| compound | space group | lab value | theory | lattice constant a [Å] | lattice constant c [Å] |
|---|---|---|---|---|---|
| Cs2NiO2 | #139 | a = 4.407, c = 13.561 Å (298 K, powder X-ray diffraction) | GGA-PBEsol | 4.353 | 13.39 |